We ran GGA-PBEsol on Al₃Cu₂ (P3̄m1, No. 164) (+1% (0001) biaxial strain) and found that its cell volume per atom is 14.7 Å³ per atom.
We ran PBE+D3 on ordered Ga₀.₅Al₀.₅N (P4/mmm, No. 123) and found that its cell volume per atom is 9.0 Å³ per atom.
We ran MACE-MPA-0 (machine-learned potential) on GaB₂N₂P (I4̄m2, No. 119) (+3.6% (001) biaxial strain) and found that its cell volume per atom is 9.9 Å³ per atom.
We ran r²SCAN on γ-TiAl (P4/mmm) and found that its cell volume per atom is 16.1 Å³ per atom.
We ran GGA-PBE on PdMoSi₂ (P4/mmm, No. 123) and found that its cell volume per atom is 14.2 Å³ per atom.
When ZrGeC₂ (P3m1, No. 156) is calculated with GGA-PBEsol, the cell volume per atom is 14.1 Å³ per atom.
We ran GGA-PBEsol on ordered Li₂Se₀.₇₅S₀.₂₅ (Pm3̄m, No. 221) and found that its cell volume per atom is 16.9 Å³ per atom.
When Rh₃Ir (Pm3̄m, No. 221) is calculated with GGA-PBE, the cell volume per atom is 14.2 Å³ per atom.
We ran GGA-PBEsol on LaPb3 (Pm-3m) and found that its cell volume per atom is 29.0 Å³ per atom. As measured, it has a volume of 30.16 Å³/atom (diffraction).
When CaSi₂ (I4₁/amd, No. 141) is calculated with GGA-PBE, the cell volume per atom is 20.8 Å³ per atom. Experiment gives CaSi2 (P-3m1) a volume of 22.25 Å³/atom (diffraction).
We ran r²SCAN on AlB2-type TiB2 (P6/mmm) and found that its cell volume per atom is 8.5 Å³ per atom. When it is measured, the volume is 8.55 Å³/atom (diffraction).
When AlBAs₂ (P4̄m2, No. 115) is calculated with GGA-PBE, the cell volume per atom is 18.5 Å³ per atom.
We ran PET-OMAD-S (machine-learned potential) on TaWMo2 (Fm-3m) and found that its cell volume per atom is 15.9 Å³ per atom.
We ran r²SCAN on Rh₂YGe₂ (I4/mmm, No. 139) and found that its cell volume per atom is 17.4 Å³ per atom. Experiment gives it a volume of 17.18 Å³/atom (diffraction).
We ran GGA-PBEsol on ZnO (F-43m) and found that its cell volume per atom is 11.8 Å³ per atom. In the lab, ZnO (P63mc) shows a volume of 11.90 Å³/atom (298 K, diffraction).
When half-Heusler TiCoSb (F-43m) is calculated with r²SCAN, the cell volume per atom is 16.7 Å³ per atom.
When NbTi₂CN₂ (I4mm, No. 107) is calculated with GGA-PBE, the cell volume per atom is 10.2 Å³ per atom.
When AlB2-type NbB₂ (P6/mmm, No. 191) (ε_[0001] = +0.5%, uniaxial) is calculated with rev-vdW-DF2, the cell volume per atom is 9.3 Å³ per atom.
We ran GGA-PBEsol on face-centered cubic Li and found that its cell volume per atom is 20.1 Å³ per atom. Measurements on it find a volume of 21.35 Å³/atom (diffraction).
We ran GGA-PBE on ordered Ta₀.₅Nb₀.₅Al₃ (Cmmm, No. 65) and found that its cell volume per atom is 16.0 Å³ per atom.
We ran GGA-PBEsol on GaInNAs (Pmm2, No. 25) and found that its cell volume per atom is 18.6 Å³ per atom.
We ran RPBE on L12 InAg₃ and found that its cell volume per atom is 19.7 Å³ per atom. Experimentally, it has a volume of 17.79 Å³/atom (diffraction).
We ran DFT-LDA on CaGe₂ (I4/mmm, No. 139) and found that its cell volume per atom is 23.0 Å³ per atom.
When Al4PN3 (P-43m) is calculated with PET-OMAD-S (machine-learned potential), the cell volume per atom is 12.7 Å³ per atom.